Simulation summary

Calculations on an ultrathin sheet of HfNbSe4 in P2/m, No. 10 (1 layer) with DFT (LDA) yield a D(E) averaged from about 0.2 eV below to about 0.2 eV above EF of 0.423 states/eV per atom.
Calculations on the (11-20) surface of LiCuClBr in P3m1 (9.7 Å film) with hybrid DFT (HSE06) yield an ionisation energy of 6.4 eV.
With DFT-PBE, we obtain for neutral O in an interstitial position in TaPtS2Se2 in P-3m1, No. 164 (24-atom cell, from the pure elements) (remark: doubtful: it includes the strain energy of another functional's geometry) an E_form of 0.1 eV.
Calculations on the (0001) surface of NaMo3Se3 in P63/m (4.5 Å film) with MACE-MPA-0+D3(BJ) (machine-learned potential) yield a specific surface energy of 1.1 J m-2.
With DFT-PBEsol, we obtain for ordered Si0.5Sn0.25Ge0.25 in P-4m2, No. 115 a polycrystalline shear modulus in the Voigt-Reuss-Hill approximation of 45.37 GPa, a Young's modulus (Voigt–Reuss–Hill average) of 111.8 GPa, an energy of mixing ΔE_mix (reference states: SiSn and SiGe, both in space group F-43m) of 34.15 meV atom⁻¹, a Voigt-Reuss-Hill Poisson ratio ν_VRH of 0.232, a polycrystalline longitudinal sound velocity of 5.512 km s⁻¹ and a polycrystalline transverse sound velocity of 3.256 km s⁻¹.
With PET-OMat-S (machine-learned potential), we obtain for Pd2Au3 in C2/m, No. 12 a polycrystalline shear modulus in the Voigt-Reuss-Hill approximation of 31.95 GPa and a Young's modulus (Voigt–Reuss–Hill average) of 89.48 GPa.
With HSE06@PBE, we obtain for the (0001) α-quartz silica surface (5.4 Å film) a calculated electronic band gap of 5.3 eV. Measurements on bulk SiO2 (α-quartz, P3121) find a band gap of 8.9 eV.
Calculations on the neutral vacancy in diamond-cubic germanium (32-atom cell, from the pure elements) with SevenNet-0 (machine-learned potential) yield an E_form of 1.0 eV. As measured, Ge (diamond cubic, Fd-3m) has a vacancy formation energy of 2 eV (approximate, charged vacancies, quenching).
With MACE-MPA-0+D3(BJ) (machine-learned potential), we obtain for In4GaSb3As2 in Cm, No. 8 a polycrystalline longitudinal sound velocity of 3.634 km s⁻¹, a polycrystalline transverse sound velocity of 1.841 km s⁻¹ and a Debye characteristic temperature from elastic data of 195.6 K.
With DFT-PBEsol, we obtain for an Ag-for-Ru substitution in TiRu2Al in P4/mmm, No. 123 (6.25% Ag) (remark: doubtful) a D(E) averaged from about 0.4 eV below to about 0.4 eV above EF of 0.402 states/eV per atom.
Calculations on the (11-20) PbCdSSe surface in R3m, No. 160 (8.3 Å film) with DFT-PBEsol yield an ionisation energy of 5.0 eV.
Calculations on SnGe3Si8 in C2, No. 5 with DFT (r2SCAN) yield an atomic volume of 22 Å³ per atom.
Calculations on the (0001) yttrium oxide surface in R-3c, No. 167 (7.6 Å film) with HSE06@PBE yield an electron affinity (EA) of 1.1 eV. Measurements on Y2O3 (Ia-3) find an electron affinity of 1.84 eV.
Calculations on the (11-20) surface of GaAl3N4 in P3m1 (4.7 Å film) with PBE0@PBE yield a calculated minimum direct band gap of 3.774 eV. In experiments on Al0.75Ga0.25N (alloy, wurtzite, P63mc), the band gap is 5.25 eV (film, 300 K, deep-UV photoluminescence).
Calculations on a sheet of SnSSe in Cm (1 layer) with PET-OMat-S+D3(BJ) (machine-learned potential) yield an energy of cleavage of 0.3 J m-2.
Calculations on an In-for-Zn substitution in ordered Mg0.75Zn0.25O in Pm-3m, No. 221 (1 in 4) with AM05 yield a calculated largest eigenvalue gap in the neighborhood of the Fermi level of 1.503 eV and a calculated energy separation between the highest filled and lowest empty states of 0.000 eV.